Formula & Space group & System & Theory & Result & observed \\
\hline
rock-salt germanium monoselenide & - & - & GGA-PBEsol & mean atomic volume 21 Å^3/atom & GeSe (Pnma): volume 22.57 Å³/atom (diffraction) \\
W$_2$Re$_2$S$_5$Se$_3$ & No. 156 & - & PBE+D3(BJ) & mean atomic volume 18 Å^3/atom & - \\
LaB6 & Pm-3m & +1.5% uniaxial strain along [001] & SCAN & mean atomic volume 10 Å^3/atom & unstrained LaB6 (Pm-3m): volume 10.26 Å³/atom (diffraction) \\
Ge$_2$ZrTiO$_6$ & No. 160 & -2.4% uniaxial strain along [0001] & optB88-vdW & ΔE vs. the undeformed cell 2.646 meV/atom; stress along the uniaxial loading direction (positive for tension) -2.721 GPa & - \\